- ordered Hf0.25Ti0.75O2 in #71, +1.5% uniaxial strain along [010]: PBEsol calculated bandgap energy 1.90 eV
- Rb3NaV2O7 in #20: PBE+U ΔH_f -2.37 eV/atom
- NbWNiSi6 in I4mm: PBE ΔH_f -0.31 eV/atom
- Ba2F2ClI in #99, -1% uniaxial strain along [110]: LDA calculated E_g^dir 4.483 eV
- NaCrO2 (sodium chromite) in #12: PBE (remark: doubtful) conduction-band effective mass 1.71 m0
- Cd2MnZnSe4 in #8, on the lattice of Cd2MnZnS4: PBE maximum spin magnetic moment on a single atom 4.162 μ_B
- low quartz (silicon dioxide): MS2 calculated bandgap energy 6.25 eV; vs measured: band gap 9.0 eV (quartz, approximate)
- cubic hafnia: r2SCAN+rVV10 volume per atom 10.6 Å3/atom; vs measured: volume 11.15 Å³/atom (diffraction)
- TiS3 (titanium trisulfide), 2D sheet: LDA electron affinity χ 5.39 eV
- CoFePtNi9 in P4mm: PBE volume per atom 11.4 Å3/atom
- MnCoF4 in #65, +1.6% uniaxial strain along [100]: MACE-MPA-0 (machine-learned potential) volume per atom 13.4 Å3/atom
- CoBC in #187, at 1.5 GPa: PBE magnetization M 0.55 Bohr magnetons per atom